{"formula": "C1 Cr2 Ge1 La1 Si1", "sg": "P4mm, #99", "xc": "GGA-PBEsol", "mean atomic volume [Å3/atom]": 14}
{"formula": "Be2 Li3 Na1 S3 Te1", "sg": "Cm, #8", "xc": "r²SCAN+rVV10", "mean atomic volume [Å3/atom]": 18}
{"formula": "2H-WS2", "sg": "P6_3/mmc, #194", "case": "P = 6 GPa", "xc": "rev-vdW-DF2", "mean atomic volume [Å3/atom]": 17, "expt.": "WS2 (P63/mmc) at ambient pressure: volume = 17.68 Å³/atom (diffraction)"}
{"formula": "O6 Sn1 Sr1 W1", "sg": "P312, #149", "xc": "DFT-LDA", "mean atomic volume [Å3/atom]": 14}
{"formula": "Sr3CaS4", "sg": "Pm-3m", "xc": "rSCAN", "mean atomic volume [Å3/atom]": 26}
{"formula": "Ir1 Pt5 Si3", "sg": "Amm2, #38", "xc": "GGA-PBEsol", "mean atomic volume [Å3/atom]": 14}
{"formula": "SnP", "sg": "R3m", "xc": "rev-vdW-DF2", "mean atomic volume [Å3/atom]": 26}
{"formula": "HPbOI", "sg": "C2/m", "xc": "r²SCAN+rVV10", "mean atomic volume [Å3/atom]": 21, "expt.": "HPbOI (Pnma): volume = 21.56 Å³/atom (diffraction)"}
{"formula": "PtCu", "sg": "P4mm", "xc": "HSE", "mean atomic volume [Å3/atom]": 14}
{"formula": "C2 Ge1 Sc6 Si1", "sg": "Fm-3m, #225", "xc": "GGA-PBEsol", "mean atomic volume [Å3/atom]": 17}
{"formula": "N4 Zr3", "sg": "R-3m, #166", "case": "(0001) in-plane biaxial strain of +1.6%", "xc": "PET-OMAD-S (machine-learned potential)", "mean atomic volume [Å3/atom]": 12, "expt.": "unstrained N4 Zr3 (I-43d): volume = 10.94 Å³/atom (diffraction)"}
{"formula": "NaCl-type YSb", "xc": "DFT-LDA", "mean atomic volume [Å3/atom]": 28, "expt.": "volume = 29.28 Å³/atom (diffraction)"}
{"formula": "Al5 As1 N1 P3", "sg": "Imm2, #44", "xc": "GFN1-xTB (tight binding)", "mean atomic volume [Å3/atom]": 19}
{"formula": "S3 V2", "sg": "R-3c, #167", "case": "P = 2 GPa", "xc": "PET-MAD-S 1.6 (machine-learned potential)", "mean atomic volume [Å3/atom]": 15}
{"formula": "Mo1 S3", "sg": "P4/ncc, #130", "xc": "rVV10", "mean atomic volume [Å3/atom]": 24}
{"formula": "Ag1 Al2 C2 Cl8 Cu1 O2", "sg": "P1, #1", "case": "uniaxial strain ε = -1.5% along [010]", "xc": "PET-OMat-S+D3(BJ) (machine-learned potential)", "mean atomic volume [Å3/atom]": 24}
{"formula": "Ag1 Ga2 Ni2", "sg": "P-3m1, #164", "xc": "r²SCAN-L", "mean atomic volume [Å3/atom]": 15}
{"formula": "In3 Sn1", "sg": "Pmmn, #59", "xc": "PET-OMAD-S (machine-learned potential)", "remark": "doubtful: it relaxed to a cell whose proportions differ from the given one's by over 8%", "mean atomic volume [Å3/atom]": 26}
{"formula": "As1 In4 N3", "sg": "Pm-3m, #221", "xc": "HSE", "mean atomic volume [Å3/atom]": 15}
{"formula": "post-perovskite MgGeO3", "sg": "Cmcm", "xc": "r²SCAN-L", "mean atomic volume [Å3/atom]": 9, "expt.": "MgGeO3 (C2/c): volume = 10.88 Å³/atom (293 K, diffraction)"}
{"formula": "Al2Se3", "sg": "Imm2", "xc": "GGA-PBEsol", "mean atomic volume [Å3/atom]": 25, "expt.": "Al2Se3 (Cc): volume = 24.63 Å³/atom (diffraction)"}
{"formula": "Mo1 Nb1 W4", "sg": "C2/m, #12", "case": "uniaxial strain ε = -3% along [010]", "xc": "vdW-DF2", "mean atomic volume [Å3/atom]": 17}
{"formula": "Au1 Cu1 Ni2", "sg": "Cmmm, #65", "xc": "r²SCAN", "mean atomic volume [Å3/atom]": 13}
{"formula": "TiNbVW", "sg": "F-43m", "case": "+1.5% biaxial strain in the (001) plane", "xc": "r²SCAN", "mean atomic volume [Å3/atom]": 16}
{"formula": "Ag2 Ba1 Sn3", "sg": "P6/mmm, #191", "xc": "optB88-vdW", "mean atomic volume [Å3/atom]": 28}
{"formula": "Gd1 H1 S1", "sg": "P6_3/mmc, #194", "xc": "GGA-PBEsol", "mean atomic volume [Å3/atom]": 15}
{"formula": "Ga1 In3", "sg": "Pm-3m, #221", "xc": "DFT-LDA", "mean atomic volume [Å3/atom]": 23}
{"formula": "Rb4Au4Se2TeS", "sg": "Imm2", "xc": "r²SCANh+SOC", "mean atomic volume [Å3/atom]": 34}
{"formula": "w-BAs", "case": "(10-10) in-plane biaxial strain of +1%", "xc": "PBEsol+D3", "mean atomic volume [Å3/atom]": 14, "expt.": "unstrained BAs (F-43m): volume = 13.63 Å³/atom (diffraction)"}
{"formula": "Ag1 Au1 Cd1 S4 Si1", "sg": "I-4, #82", "xc": "MACE-MPA-0 (machine-learned potential)", "mean atomic volume [Å3/atom]": 23}
{"formula": "L21 ScCu2In", "case": "(001) in-plane biaxial strain of -1%", "xc": "HSE", "mean atomic volume [Å3/atom]": 16, "expt.": "unstrained ScCu2In (Fm-3m): volume = 16.09 Å³/atom (diffraction)"}
{"formula": "Al3 As4 In3 N2", "sg": "P3m1, #156", "xc": "MACE-MPA-0 (machine-learned potential)", "mean atomic volume [Å3/atom]": 22}